First-principles data

DFT (r2SCAN) run on TiOs2 in #194 finished: mass per unit volume = 15.20 g/cm3, mean NN distance = 2.636 Å, lattice parameter a = 5.091 Å, unit-cell parameter c = 8.338 Å, average of the 16 shortest interatomic distances from the Ti site = 3.016 Å
DFT-PBE run on CePbIn2O6 in #155 finished: mass per unit volume = 7.743 g/cm3, mean NN distance = 2.182 Å, lattice parameter a = 5.926 Å, unit-cell parameter c = 14.24 Å, average of the 6 shortest interatomic distances from the In site = 2.191 Å
DFT-PBEsol run on GaAlSe3 in #8 finished: mass per unit volume = 5.026 g/cm3, mean NN distance = 2.442 Å, lattice parameter a = 16.08 Å, unit-cell edge length b = 3.810 Å, unit-cell parameter c = 7.390 Å, β (conventional cell) = 103.2 degrees
DFT-PBE run on Sc3BSn in #221 finished: mass per unit volume = 4.349 g/cm3, mean NN distance = 2.521 Å, lattice parameter a = 4.656 Å, average of the 12 shortest interatomic distances from the Sn site = 3.292 Å [observed: a = 4.571 Å (diffraction)]
DFT-PBEsol run on MoAl2B2 in #44 finished: mass per unit volume = 4.602 g/cm3, mean NN distance = 2.024 Å, lattice parameter a = 3.182 Å, unit-cell edge length b = 7.080 Å, unit-cell parameter c = 5.495 Å, average of the 4 shortest interatomic distances from the Mo site = 2.301 Å
DFT-PBE run on In3Al2N2Sb3 in Imm2 finished: mass per unit volume = 5.424 g/cm3, mean NN distance = 2.376 Å, lattice parameter a = 3.401 Å, unit-cell edge length b = 4.399 Å, unit-cell parameter c = 32.40 Å, average of the 4 shortest interatomic distances from the N site = 2.191 Å
DFT-PBE run on Cu3Au-type PtNi3 finished: mass per unit volume = 12.62 g/cm3, mean NN distance = 2.584 Å, lattice parameter a = 3.655 Å, average of the 12 shortest interatomic distances from the Pt site = 2.584 Å [observed: a = 3.646 Å (295 K)]
DFT-PBE run on In2NAs in #115 finished: mass per unit volume = 6.025 g/cm3, mean NN distance = 2.354 Å, lattice parameter a = 3.955 Å, unit-cell parameter c = 5.614 Å, average of the 4 shortest interatomic distances from the N site = 2.273 Å
DFT-PBEsol run on body-centered cubic Sn finished: mass per unit volume = 7.538 g/cm3, mean NN distance = 3.239 Å, lattice parameter a = 3.740 Å, average of the 8 shortest interatomic distances from the Sn site = 3.239 Å [observed: Sn (phase not stated): density = 7.3 g/cm³ (293 K, higher of two allotrope values)]
DFT-PBEsol run on GaAlN2 in P3m1, P3m1 order with 17% unlike pairs finished: mass per unit volume = 4.742 g/cm3, mean NN distance = 1.912 Å, lattice parameter a = 3.147 Å, unit-cell parameter c = 15.27 Å
DFT-PBEsol run on LiSnS3 in P4mm finished: mass per unit volume = 3.114 g/cm3, mean NN distance = 2.480 Å, lattice parameter a = 4.331 Å, unit-cell parameter c = 6.307 Å, average first-shell bond length around the S site = 2.660 Å
DFT-PBE run on MnPt2Ni9 in #65 finished: mass per unit volume = 11.27 g/cm3, mean NN distance = 2.531 Å, lattice parameter a = 5.131 Å, unit-cell edge length b = 15.40 Å, unit-cell parameter c = 3.631 Å, average of the 12 shortest interatomic distances from the Mn site = 2.539 Å
DFT-PBE run on HfTaNbC3 in #164, ordered P-3m1 structure with 0% unlike-atom pairs finished: mass per unit volume = 11.60 g/cm3, mean NN distance = 2.257 Å, lattice parameter a = 3.208 Å, unit-cell parameter c = 15.69 Å
DFT-PBEsol run on ErTlSe2 in #166 finished: mass per unit volume = 8.045 g/cm3, mean NN distance = 2.934 Å, lattice parameter a = 4.117 Å, unit-cell parameter c = 22.34 Å, average of the 6 shortest interatomic distances from the Se site = 3.029 Å [observed: a = 4.107 Å (powder XRD); ErTlSe2 (monoclinic): density = 7.56 g/cm³ (X-ray)]
DFT-PBEsol run on B19 MoIr in #51 finished: mass per unit volume = 16.45 g/cm3, mean NN distance = 2.702 Å, lattice parameter a = 4.410 Å, unit-cell edge length b = 2.748 Å, unit-cell parameter c = 4.800 Å, average of the 12 shortest interatomic distances from the Mo site = 2.738 Å [observed: a = 4.429, b = 2.752, c = 4.804 Å (polycrystal, X-ray powder diffraction, on the paper's own axes)]
DFT-PBE run on Li2SnMoO6 in R3 finished: mass per unit volume = 5.031 g/cm3, mean NN distance = 1.948 Å, lattice parameter a = 5.187 Å, unit-cell parameter c = 13.79 Å, average of the 6 shortest interatomic distances from the Sn site = 2.089 Å
DFT-PBEsol run on PtCu5 in P-3m1 finished: mass per unit volume = 11.62 g/cm3, mean NN distance = 2.521 Å, lattice parameter a = 2.615 Å, unit-cell parameter c = 12.37 Å, average of the 12 shortest interatomic distances from the Pt site = 2.637 Å
DFT (r2SCAN) run on B2NAs in #6 finished: mass per unit volume = 4.500 g/cm3, mean NN distance = 1.686 Å, lattice parameter a = 5.784 Å, unit-cell edge length b = 2.867 Å, unit-cell parameter c = 7.435 Å, β (conventional cell) = 96.96 degrees
DFT-PBE run on B2 NaCl in Pm-3m finished: mass per unit volume = 2.264 g/cm3, mean NN distance = 3.031 Å, lattice parameter a = 3.499 Å, shortest Na nearest-neighbor distance = 3.031 Å [observed: NaCl (halite, Fm-3m): density = 2.17 g/cm³ (298 K)]
DFT-PBEsol run on ordered Mg0.5Zn0.5GeO3 in #146 finished: mass per unit volume = 5.575 g/cm3, mean NN distance = 1.903 Å, lattice parameter a = 4.969 Å, unit-cell parameter c = 13.83 Å, average of the 6 shortest interatomic distances from the Ge site = 1.912 Å
DFT-PBEsol run on ordered Si0.5Sn0.5 in #194 finished: mass per unit volume = 5.572 g/cm3, mean NN distance = 2.810 Å, lattice parameter a = 3.771 Å, unit-cell parameter c = 7.105 Å, shortest Sn nearest-neighbor distance = 2.810 Å
DFT-PBEsol run on YInSiMoS8 in #119 finished: mass per unit volume = 3.430 g/cm3, mean NN distance = 2.255 Å, lattice parameter a = 8.670 Å, unit-cell parameter c = 7.524 Å, average of the 4 shortest interatomic distances from the Si site = 2.142 Å
DFT-PBE run on Ni2Ge in #194 finished: mass per unit volume = 8.799 g/cm3, mean NN distance = 2.401 Å, lattice parameter a = 4.030 Å, unit-cell parameter c = 5.099 Å, average first-shell bond length around the Ni site = 2.583 Å [observed: a = 3.95, c = 5.04 Å (NiAs type, composition may deviate from nominal)]
DFT-PBEsol run on Mo4Se7Te in Cm finished: mass per unit volume = 6.742 g/cm3, mean NN distance = 2.537 Å, lattice parameter a = 11.97 Å, unit-cell edge length b = 6.490 Å, unit-cell parameter c = 8.969 Å, β (conventional cell) = 131.2 degrees
DFT-PBEsol run on LuScZr2O7 in Imma finished: mass per unit volume = 6.342 g/cm3, mean NN distance = 2.100 Å, lattice parameter a = 7.227 Å, unit-cell edge length b = 7.269 Å, unit-cell parameter c = 10.26 Å, average of the 8 shortest interatomic distances from the Sc site = 2.339 Å
DFT-PBEsol run on TbYNi4 in #216, (001) in-plane biaxial strain of -2% finished: mass per unit volume = 9.308 g/cm3, mean NN distance = 2.583 Å, smallest first-neighbour distance of terbium = 2.875 Å, maximum first-shell Tb–neighbour separation r_max = 3.036 Å, ε⊥ (normal to the (001) plane) = 2.323 %
DFT (r2SCAN) run on ordered CdSe0.2Te0.8 in #44 finished: mass per unit volume = 5.641 g/cm3, mean NN distance = 2.768 Å, lattice parameter a = 4.582 Å, unit-cell edge length b = 22.91 Å, unit-cell parameter c = 6.459 Å, average of the 4 shortest interatomic distances from the Cd site = 2.804 Å
DFT-PBEsol run on spinel MgY2S4 finished: mass per unit volume = 3.257 g/cm3, mean NN distance = 2.547 Å, lattice parameter a = 11.04 Å, average of the 6 shortest interatomic distances from the Y site = 2.710 Å [observed: MgY2S4 (α, Yb3S4 type, Pnma): density = 3.62 g/cm³ (low-temperature modification, direct density measurement)]
DFT-PBEsol run on ordered In0.5GaAl0.5S3 in #146 finished: mass per unit volume = 4.216 g/cm3, mean NN distance = 2.400 Å, lattice parameter a = 6.210 Å, unit-cell parameter c = 16.76 Å, average first-shell bond length around the S site = 2.459 Å
DFT-PBEsol run on GeSnO4 in P-421m finished: mass per unit volume = 6.555 g/cm3, mean NN distance = 1.927 Å, lattice parameter a = 4.599 Å, unit-cell parameter c = 6.117 Å, average of the 6 shortest interatomic distances from the Sn site = 2.053 Å
DFT (LDA) run on LaFeO3 in Imma finished: mass per unit volume = 7.481 g/cm3, mean NN distance = 2.007 Å, lattice parameter a = 5.321 Å, unit-cell edge length b = 7.521 Å, unit-cell parameter c = 5.386 Å, average of the 6 shortest interatomic distances from the Fe site = 1.902 Å [observed: LaFeO3 (orthorhombic perovskite, Pbnm setting, Pnma): density = 6.656 g/cm³ (X-ray density)]
DFT-PBEsol run on ordered PbS0.5Se0.5 in #156 finished: mass per unit volume = 6.566 g/cm3, mean NN distance = 2.914 Å, lattice parameter a = 5.045 Å, unit-cell parameter c = 6.027 Å, average of the 4 shortest interatomic distances from the Pb site = 2.924 Å